First-principles data

CdCaTe₂ (P4/mmm); DFT (LDA) (remark: without LO-TO splitting); highest-frequency Γ mode without LO–TO splitting 196 cm^-1
Cd2SnPbGe2P2As2 (P1); DFT-HSE06; cell volume per atom 24.5 A^3/atom
HfTiNbPd (P4mm); DFT-PBEsol; wavenumber of the lowest-lying optical phonon at the Brillouin zone centre (negative if imaginary) 116.2 cm^-1; phonon-limited in-plane resistivity ρab at 300 K 20.88 μΩ cm; c-axis ρe-ph at 300 K 31.84 μΩ cm; dimensionless electron–phonon coupling λel-ph 0.492; electron MFP at 300 K 4.448 nm
Ti₂Ga₃B (Imm2); MS0; D(E) averaged from about 0.4 eV below to about 0.4 eV above EF 0.303 states/eV per atom
wurtzite boron arsenide, +1% biaxial strain in the (10-10) plane; GFN1-xTB (tight binding); ΔE vs. the undeformed cell 3.139 meV per atom; average in-plane stress (tensile positive) 3.781 GPa
CsAlTe₂ (C2); DFT-r2SCAN (remark: doubtful); bulk modulus K 6 GPa
TlTaF₆ (R3̄m); DFT-PBEsol; ΔHf -2.95 eV per atom
SrScInO₄ (Cmc2₁); r²SCANh (remark: doubtful: it includes the strain energy of another functional's geometry); ΔH_mix relative to SrSc₂O₄ (Cmcm) and SrIn₂O₄ (Cmcm) 13.71 meV per atom
RbClF (I4/mmm); DFT-HSE06 (remark: without LO-TO splitting); highest-frequency Γ mode without LO–TO splitting 482 cm^-1
GaInP₂ (C2/m); DFT (LDA); ΔHf -0.20 eV per atom
CaLaCoNi (Amm2); DFT-r2SCAN; ΔHf 0.04 eV per atom
silica (P6₃22), +3.38% shear strain between [11-20] and [1-100]; DFT-PBEsol; εs 3.9; vs lab value: unstrained SiO2 (amorphous): static permittivity = 3.9 (298 K)
CaNiF₆ (R3̄); DFT-r2SCAN; unit-cell edge length a 5.031 Å; lattice parameter c 13.99 Å; theoretical density 3.457 g/cm³; mean NN distance 1.836 Å; shortest Ni nearest-neighbour distance 1.773 Å; longest center-to-vertex distance in the Ni coordination polyhedron 1.773 Å
Nb₂MoZn (P4/mmm); DFT-HSE06; bulk modulus K 185 GPa
La₂AuAg₃ (Pmm2), at 4 GPa; r²SCAN+SOC; cell volume per atom 23.1 A^3/atom
In₄SeS₃ (Cm), +1% biaxial strain in the (100) plane, other dimensions held; DFT-r2SCAN; calculated minimum direct band gap 0.939 eV
Sn7C (Amm2); DFT-r2SCAN; cell volume per atom 30.0 A^3/atom
In4GaN5 (R3m); DFT-PBEsol; wavenumber of the lowest-lying optical phonon at the Brillouin zone centre (negative if imaginary) 52.60 cm^-1; orientation-averaged phonon thermal conductivity at 300 K 52.36 W/m-K; κ_lat ⊥ c at 300 K 58.42 W/m-K; Tr(κL)/3 at 300 K with zero isotopic mass variance 53.19 W/m-K; vs lab value: In0.80Ga0.20N (alloy, P63mc): thermal conductivity = 5.1 W/(m K) (film, 302 nm, 295 K, time-domain thermoreflectance)
GaAl6Sb3As4 (C2/m); SCAN+rVV10; D(E) averaged from about 0.4 eV below to about 0.4 eV above EF 0.334 states/eV per atom
cobalt distannide (Fm3̄m), -0.5% biaxial strain in the (001) plane; DFT-HSE06 (remark: without LO-TO splitting); highest-frequency Γ mode without LO–TO splitting 198 cm^-1
LaCoH₆ (R3̄m), -0.5% biaxial strain in the (0001) plane; PET-OMat-S (machine-learned potential); cell volume per atom 8.4 A^3/atom
SnGe4C (I-4m2), -0.75% biaxial strain in the (001) plane; PBEsol+SOC (remark: doubtful: the average over energy may be far from the value at the Fermi level itself, and can even change the other way); D(E) averaged from about 0.2 eV below to about 0.2 eV above EF 0.208 states/eV per atom
PtRh₃ (P4/mmm); DFT-HSE06; calculated energy gap 0.00 eV
As₂SnSe₅ (P1); PET-OMAD-S+D3(BJ) (machine-learned potential); isotropic shear modulus μ (Hill approximation) 10.30 GPa; aggregate Young's modulus Y (VRH) 26.30 GPa; VRH Poisson's ratio 0.276